Calculated properties

compound, space group, functional, result, observed
orthorhombic SrCa₂Cr₃Ni₃P₆, F222, r2SCAN, lattice parameter along the a axis 5.377 Å; cell length b 11.32 Å; unit-cell edge length c 16.13 Å; mass density 4.637 g/cm^3; mean nearest-neighbor separation 2.415 Å; shortest center-to-vertex distance in the Sr coordination polyhedron 3.162 Å, -
orthorhombic bismuth(III) selenide, -, PET-MAD-S 1.6 (machine-learned potential), atomic volume 30.0 Å^3/atom, volume = 28.11 Å³/atom (diffraction)